| Formula | Symmetry | System | measured | Method | Result |
|---|---|---|---|---|---|
| Pb2ZrTiO6 | Pmm2 | -1.5% biaxial strain in the (001) plane | - | PBEsol | unit cell dimension a 3.952 angstrom; unit-cell parameter b 7.822 angstrom; lattice parameter c 4.386 angstrom; D_calc 7.956 g/cm³; average nearest-neighbor distance ⟨dNN⟩ 2.027 angstrom; shortest Zr–X distance (X in the first shell) 1.959 angstrom |
| RhPdNi₂Ge₂ | P4mm, no. 99 | - | - | r²SCAN | unit cell dimension a 3.560 angstrom; lattice parameter c 6.241 angstrom; D_calc 9.908 g/cm³; average nearest-neighbor distance ⟨dNN⟩ 2.392 angstrom |
| CH₇N₇O₄ | Pc, no. 7 | under 1 GPa pressure | CH7N7O4 (Pc): a = 3.599 Å (single crystal, 293 K, single-crystal X-ray diffraction, on the paper's own axes) | r²SCAN+D3(BJ) | unit cell dimension a 3.308 angstrom; unit-cell parameter b 7.199 angstrom; lattice parameter c 13.66 angstrom; D_calc 1.859 g/cm³; average nearest-neighbor distance ⟨dNN⟩ 1.115 angstrom; shortest H–X distance (X in the first shell) 1.008 angstrom |
| InGaSTe | Ima2, no. 46 | - | - | r²SCAN | unit cell dimension a 6.813 angstrom; unit-cell parameter b 7.773 angstrom; lattice parameter c 8.518 angstrom; D_calc 5.068 g/cm³; average nearest-neighbor distance ⟨dNN⟩ 2.742 angstrom |
| Cd₂Hg₈Se₃STe₆ | Pm, no. 6 | - | - | r²SCAN | unit cell dimension a 7.841 angstrom; unit-cell parameter b 4.527 angstrom; lattice parameter c 18.62 angstrom; D_calc 7.268 g/cm³; average nearest-neighbor distance ⟨dNN⟩ 2.732 angstrom; ∠(a, c) of the conventional cell 98.05 deg |
| C₇H₃ClN₂O₂ | P1̄, no. 2 | -0.8% [010] uniaxial strain | C7H3ClN2O2 (P-1): a = 7.226, b = 7.761, c = 7.797 Å (single crystal, 294 K, single-crystal X-ray diffraction, on the paper's own axes) | HSE06+D3 | unit cell dimension a 7.231 angstrom; unit-cell parameter b 7.630 angstrom; lattice parameter c 7.714 angstrom; D_calc 1.602 g/cm³; average nearest-neighbor distance ⟨dNN⟩ 1.222 angstrom; shortest O–X distance (X in the first shell) 1.220 angstrom |
| alpha-O | C2/m, no. 12 | biaxially strained by -1.5% in the (100) plane | unstrained O2 (α, C2/m): density = 1538 kg/m³ | rVV10 | unit cell dimension a 5.843 angstrom; unit-cell parameter b 3.301 angstrom; lattice parameter c 4.176 angstrom; D_calc 1.557 g/cm³; average nearest-neighbor distance ⟨dNN⟩ 1.228 angstrom; shortest O–X distance (X in the first shell) 1.228 angstrom |
| chalcopyrite CdGeP₂ | I4̄2d, no. 122 | biaxially strained by +3% in the (001) plane | unstrained CdGeP2 (I-42d): density = 4.66 g/cm³ (298 K, X-ray); unstrained CdGeP2 (chalcopyrite, I-42d): a = 5.741, c = 10.775 Å (298 K) | HSE06 | unit cell dimension a 5.934 angstrom; lattice parameter c 10.45 angstrom; D_calc 4.457 g/cm³; average nearest-neighbor distance ⟨dNN⟩ 2.412 angstrom; shortest Cd–X distance (X in the first shell) 2.609 angstrom; longest Cd–neighbour distance in the first coordination sphere 2.609 angstrom |
| CSe₂ | P4₂/mnm, no. 136 | under 2 GPa pressure | - | HSE06+D3 | unit cell dimension a 5.206 angstrom; lattice parameter c 5.856 angstrom; D_calc 3.556 g/cm³; average nearest-neighbor distance ⟨dNN⟩ 1.681 angstrom; shortest Se–X distance (X in the first shell) 1.681 angstrom; longest Se–neighbour distance in the first coordination sphere 1.681 angstrom |
| InGaPSb | P3m1, no. 156 | - | - | r²SCAN | unit cell dimension a 4.223 angstrom; lattice parameter c 7.095 angstrom; D_calc 5.111 g/cm³; average nearest-neighbor distance ⟨dNN⟩ 2.565 angstrom |
| Mn₂VO₅ | C2/c, no. 15 | - | - | PBE+U | unit cell dimension a 10.06 angstrom; unit-cell parameter b 5.226 angstrom; lattice parameter c 7.286 angstrom; ∠(a, c) of the conventional cell 113.6 deg |
| In₃GaP₄ | R3̄m, no. 166 | under 3 GPa pressure | - | r²SCAN | unit cell dimension a 3.779 angstrom; lattice parameter c 37.09 angstrom; D_calc 5.842 g/cm³; average nearest-neighbor distance ⟨dNN⟩ 2.654 angstrom; shortest Ga–X distance (X in the first shell) 2.576 angstrom; longest Ga–neighbour distance in the first coordination sphere 2.576 angstrom |
| WP₂ | C2/m, no. 12 | - | a = 8.49, b = 3.162, c = 7.456 Å (alpha, monoclinic OsGe2-type, single crystal, single-crystal X-ray diffraction, on the paper's own axes), density = 9.3 g/cm³ (α) | r²SCAN | unit cell dimension a 8.480 angstrom; unit-cell parameter b 3.192 angstrom; lattice parameter c 7.475 angstrom; D_calc 9.251 g/cm³; average nearest-neighbor distance ⟨dNN⟩ 2.384 angstrom; ∠(a, c) of the conventional cell 119.3 deg |
| PbCd₃S₃Te | R3m, no. 160 | - | - | r²SCAN | unit cell dimension a 4.234 angstrom; lattice parameter c 45.55 angstrom; D_calc 5.412 g/cm³; average nearest-neighbor distance ⟨dNN⟩ 2.654 angstrom |
| CsMg₃CdP₃ | Pmm2, no. 25 | - | - | PBEsol | unit cell dimension a 4.336 angstrom; unit-cell parameter b 4.370 angstrom; lattice parameter c 10.41 angstrom; D_calc 3.461 g/cm³; average nearest-neighbor distance ⟨dNN⟩ 2.717 angstrom |
| CoCuInSb | P2/m, no. 10 | +1.6% [010] uniaxial strain | - | r²SCAN | unit cell dimension a 5.016 angstrom; unit-cell parameter b 4.030 angstrom; lattice parameter c 7.007 angstrom; D_calc 8.424 g/cm³; average nearest-neighbor distance ⟨dNN⟩ 2.553 angstrom; shortest Cu–X distance (X in the first shell) 2.508 angstrom |
| Pb₂BeSTe₂ | I4/mmm, no. 139 | under 4.5 GPa pressure | - | r²SCAN | unit cell dimension a 4.419 angstrom; lattice parameter c 16.73 angstrom; D_calc 7.224 g/cm³; average nearest-neighbor distance ⟨dNN⟩ 2.467 angstrom; mean distance between the beryllium site and the 6 closest atoms 2.859 angstrom |
| Nb₂TiSiC₄ | P3m1, no. 156 | - | - | r²SCAN | unit cell dimension a 3.335 angstrom; lattice parameter c 10.74 angstrom; D_calc 4.973 g/cm³; average nearest-neighbor distance ⟨dNN⟩ 1.997 angstrom |
| Ti₂CrPt₉ | P4/mmm, no. 123 | - | - | PBEsol | unit cell dimension a 3.887 angstrom; lattice parameter c 11.67 angstrom; D_calc 17.93 g/cm³; average nearest-neighbor distance ⟨dNN⟩ 2.724 angstrom; shortest Pt–X distance (X in the first shell) 2.703 angstrom; longest Pt–neighbour distance in the first coordination sphere 2.781 angstrom |
| MgSc3O | Cmmm | - | - | r²SCAN | unit cell dimension a 6.410 angstrom; unit-cell parameter b 12.83 angstrom; lattice parameter c 4.459 angstrom; D_calc 3.172 g/cm³; average nearest-neighbor distance ⟨dNN⟩ 2.395 angstrom |
| HfZr₄C₄P | I4/mmm, no. 139 | - | - | r²SCAN | unit cell dimension a 3.427 angstrom; lattice parameter c 23.98 angstrom; D_calc 7.339 g/cm³; average nearest-neighbor distance ⟨dNN⟩ 2.325 angstrom |
| SiSe₂ | P3̄m1, no. 164 | - | SiSe2 (Ibam): density = 3.65 g/cm³ | r²SCAN+D3(BJ) | unit cell dimension a 3.478 angstrom; D_calc 4.791 g/cm³; average nearest-neighbor distance ⟨dNN⟩ 2.460 angstrom |
| Ni₃AgO₄ | Fm3̄m, no. 225 | - | - | PBE+U | unit cell dimension a 9.371 angstrom |
| Hf4TiSe5Te5 | P3m1 | - | - | r²SCAN+rVV10 | unit cell dimension a 3.816 angstrom; lattice parameter c 32.53 angstrom; D_calc 7.264 g/cm³; average nearest-neighbor distance ⟨dNN⟩ 2.730 angstrom; shortest Se–X distance (X in the first shell) 2.571 angstrom; longest Se–neighbour distance in the first coordination sphere 2.682 angstrom |
| YScIn₂N₄ | R3m, no. 160 | biaxially strained by +1% in the (0001) plane | - | r²SCAN | unit cell dimension a 3.363 angstrom; lattice parameter c 63.93 angstrom; D_calc 6.676 g/cm³; average nearest-neighbor distance ⟨dNN⟩ 2.336 angstrom; shortest Sc–X distance (X in the first shell) 2.285 angstrom; longest Sc–neighbour distance in the first coordination sphere 2.338 angstrom |
| C4H5IN2O | P-1 | at 2 GPa | C4H5IN2O (P-1): a = 6.526, b = 7.349, c = 7.64 Å (single crystal, 293 K, single-crystal diffraction, on the paper's own axes) | r²SCAN+D3(BJ) | unit cell dimension a 6.243 angstrom; unit-cell parameter b 7.152 angstrom; lattice parameter c 7.001 angstrom; D_calc 2.726 g/cm³; average nearest-neighbor distance ⟨dNN⟩ 1.240 angstrom; shortest I–X distance (X in the first shell) 2.046 angstrom |
| Fe2Pt5Ni3 | C2/m | -2% uniaxial strain along [010] | - | PBEsol | unit cell dimension a 8.483 angstrom; unit-cell parameter b 3.595 angstrom; lattice parameter c 8.564 angstrom; D_calc 16.07 g/cm³; average nearest-neighbor distance ⟨dNN⟩ 2.570 angstrom; shortest Ni–X distance (X in the first shell) 2.543 angstrom |
| fluorite-type FeSi₂ | - | biaxially strained by +1.5% in the (111) plane | unstrained FeSi2 (Cmce): density = 4.74 g/cm³; unstrained FeSi2 (γ, cubic CaF2 type, Fm-3m): a = 5.43 Å (metastable phase) | r²SCAN | unit cell dimension a 5.367 angstrom; D_calc 4.816 g/cm³; average nearest-neighbor distance ⟨dNN⟩ 2.317 angstrom; shortest Fe–X distance (X in the first shell) 2.317 angstrom; longest Fe–neighbour distance in the first coordination sphere 2.327 angstrom; out-of-plane strain ε⊥ for the (111) orientation -1.734 % |
| CdMoN₂ | P6₃mc, no. 186 | -1% [0001] uniaxial strain | - | r²SCAN | unit cell dimension a 2.972 angstrom; lattice parameter c 12.47 angstrom; D_calc 8.226 g/cm³; average nearest-neighbor distance ⟨dNN⟩ 2.104 angstrom; shortest Mo–X distance (X in the first shell) 2.078 angstrom; longest Mo–neighbour distance in the first coordination sphere 2.128 angstrom |
| reidite (ZrSiO₄) | I4₁/a, no. 88 | - | a = 4.73, c = 10.48 Å (scheelite type), density = 5.19 g/cm³ (scheelite type) | HSE06 | unit cell dimension a 4.730 angstrom; lattice parameter c 10.49 angstrom; D_calc 5.188 g/cm³; average nearest-neighbor distance ⟨dNN⟩ 1.731 angstrom; shortest Si–X distance (X in the first shell) 1.648 angstrom; longest Si–neighbour distance in the first coordination sphere 1.648 angstrom |
| B19 TiPd | Pmma, no. 51 | -2.4% [100] uniaxial strain | TiPd (Pmma): a = 4.56 Å (powder, X-ray diffraction, on the paper's own axes) | r²SCAN | unit cell dimension a 4.451 angstrom; unit-cell parameter b 2.801 angstrom; lattice parameter c 4.922 angstrom; D_calc 8.350 g/cm³; average nearest-neighbor distance ⟨dNN⟩ 2.685 angstrom; shortest Ti–X distance (X in the first shell) 2.685 angstrom |
| Zr₂Ni₄GaSb | P3̄m1, no. 164 | -1% [11̄00] uniaxial strain | - | r²SCAN | unit cell dimension a 4.106 angstrom; lattice parameter c 8.200 angstrom; D_calc 8.384 g/cm³; average nearest-neighbor distance ⟨dNN⟩ 2.520 angstrom; shortest Sb–X distance (X in the first shell) 2.511 angstrom; longest Sb–neighbour distance in the first coordination sphere 2.519 angstrom |